DFT results

Task: estimate the DFT (PBEsol) result for Ta_Nb in NbNiSi (F-43m) (1 in 8).
Answer: substitution energy 0.11 eV

Q: What does DFT-LDA give for ZnB2CSi (Pmn21)?
A: The volume is 12.1 Å³/atom.

Task: estimate the vdW-DF-cx result for the (110) surface of boron antimonide (BSb) (F-43m) (5.5 Å film) (remark: doubtful: it includes the strain energy of another functional's geometry).
Answer: surface energy 1.46 J/m2

Q: What does MACE-MPA-0 (machine-learned potential) give for S_N (site 2 of 3) in B2NP (Cm) (1 in 6)?
A: The substitution energy is 1.15 eV.

Experiment gives BaMn2As2 (I4/mmm) an ordered moment of 3.9 μB (ThCr2Si2 type, for Mn).
Task: estimate the DFT (PBEsol) result for barium manganese arsenide (BaMn2As2) (I4/mmm).
Answer: largest spin moment on one atom 3.076 μB

Q: What does DFT-LDA give for a scheelite zirconium orthogermanate(001) slab (10.5 Å film)?
A: The electron affinity is 4.09 eV.

Task: estimate the DFT (PBEsol) result for a HfPtGe2(100) slab (Pmn21) (5.8 Å film) (remark: doubtful).
Answer: density of states within about 0.2 eV of the Fermi level 0.285 states/eV per atom

Q: What does DFT (PBEsol) give for neutral v_Ti (site 3 of 3) in Ti2GeSi3 (C222) (24-atom cell)?
A: The mean outward shift of the defect site's first shell of neighbours is -0.052 Å and the largest shift of a host atom is 0.139 Å.

Q: What does PBE+rVV10L give for Y6FeCu3 (P-6)?
A: The density of states within about 0.4 eV of the Fermi level is 1.122 states/eV per atom, the spin polarisation near the Fermi level is -4.64 % and the largest spin moment on one atom is 1.658 μB.

Task: estimate the PBE+D3(BJ) result for Sn_Ga (site 1 of 6) in In2Ga6Te3Se5 (P3m1) (5.56% Sn).
Answer: lattice constant a 3.977 Å, lattice constant c 32.67 Å, mean distance from the doped site to its 4 nearest neighbours 2.823 Å and change in volume per atom 0.847 %

Q: What does DFT (PBEsol) give for Ni2GeSi (Pmc21)?
A: The lattice constant a is 3.388 Å, the lattice constant b is 5.640 Å, the lattice constant c is 5.222 Å, the density is 7.258 g/cm³, the mean distance to the nearest neighbour is 2.292 Å and the shortest distance between two atoms is 2.268 Å.

Task: estimate the DFT (PBEsol) result for Cl substituting for O (site 4 of 5) in In2GeSiO7 (Cm) (1 in 21).
Answer: calculated widest gap near the Fermi level 2.069 eV and calculated gap between filled and empty levels 0.000 eV

Q: What does DFT (PBE) give for neutral Ni_Te in 1T-nickel ditelluride (27-atom cell)?
A: The density of states within about 0.4 eV of the Fermi level is 0.628 states/eV per atom.

Task: estimate the DFT-LDA result for a two-dimensional (2D) nanosheet of SnSSe (Pm) (1 layer).
Answer: electron affinity 5.60 eV

Q: What does PET-OMat-S (machine-learned potential) give for Cs4BrCl3 (Im-3m)?
A: The transverse speed of sound in a polycrystal is 1.366 km/s and the elastic Debye temperature is 134.1 K.

Q: What does DFT (PBEsol) give for a VWCN(11-20) slab (R3m) (4.6 Å film)?
A: The work function is 4.74 eV.

Q: What does PET-OMAD-S (machine-learned potential) give for the (100) surface of HfWO4 (P-1) (5.0 Å film)?
A: The surface energy is 1.88 J/m2.

Q: What does GFN1-xTB (tight binding) give for a two-dimensional (2D) nanosheet of TaNbMo2S8?
A: The density of states within about 0.4 eV of the Fermi level is 0.566 states/eV per atom.

Task: estimate the DFT (PBEsol) result for the (100) surface of ScTaAl2 (Pmn21) (5.7 Å film).
Answer: mean distance to the nearest neighbour 2.706 Å, distance between the film's outermost nuclei 4.921 Å and shortest distance between two atoms 2.583 Å

Task: estimate the PET-OMat-S (machine-learned potential) result for InAlGa3Sb5 (Pm).
Answer: shear modulus (Hill average) 24.70 GPa, Young's modulus (Hill average) 61.79 GPa, highest zone-centre vibration of the computed cell 301.9 cm⁻¹, energy of mixing from InGa4Sb5 and InAl4Sb5 in the R3m structure 0.549 meV/atom, Poisson's ratio (Hill average) 0.251 and Vickers hardness (empirical estimate) 3.730 GPa

Task: estimate the DFT (PBE) result for neutral Ga_i in CuPt-ordered Ga2AsSb (R3m) (28-atom cell, from the pure elements).
Answer: formation energy 1.60 eV

Q: What does DFT (PBE) give for neutral Te_Cr in AgCrTe2 (R3m) (28-atom cell)?
A: The mean outward shift of the defect site's first shell of neighbours is 0.190 Å and the largest shift of a host atom is 0.368 Å.

Task: estimate the MS2 result for the (001) surface of BaSn (Cmcm) (14.2 Å film).
Answer: calculated band gap 0.00 eV

As measured, AlAs (F-43m) has an ionisation energy of 6 eV.
Task: estimate the HSE06@PBE result for a wurtzite aluminium arsenide(10-10) slab (P63mc) (3.5 Å film).
Answer: ionization potential 6.08 eV

Q: What does EAM (force field) give for the (010) surface of CuAu (C2/m) (13.7 Å film)?
A: The surface energy is 1.45 J/m2.

Q: What does DFT (PBEsol) give for the (010) surface of Ba2CuO3 (Immm) (4.1 Å film)?
A: The density of states within about 0.2 eV of the Fermi level is 0.767 states/eV per atom.

Q: What does DFT-LDA give for a ZrTiGe2Si2(110) slab (F222) (4.3 Å film)?
A: The work function is 4.50 eV.

Q: What does DFT (PBE) give for the (11-20) surface of silver bismuth sulphide (AgBiS2) (R-3m) (4.1 Å film)?
A: The electron affinity is 3.02 eV.

Q: What does rSCAN give for the (110) surface of NaLiSiH6 (F-43m) (7.5 Å film)?
A: The ionization potential is 4.86 eV.

Task: estimate the EAM (force field) result for the (111) surface of Mo3Ni (Pm-3m) (4.4 Å film).
Answer: surface energy 1.71 J/m2

Q: What does DFT (PBEsol) give for a CoNiSi4(110) slab (I41/amd) (5.7 Å film)?
A: The density of states within about 0.2 eV of the Fermi level is 0.575 states/eV per atom.

Q: What does DFT (PBE) give for the (010) surface of Ta2O5 (Pmmn) (19.7 Å film)?
A: The surface energy is 0.60 J/m2.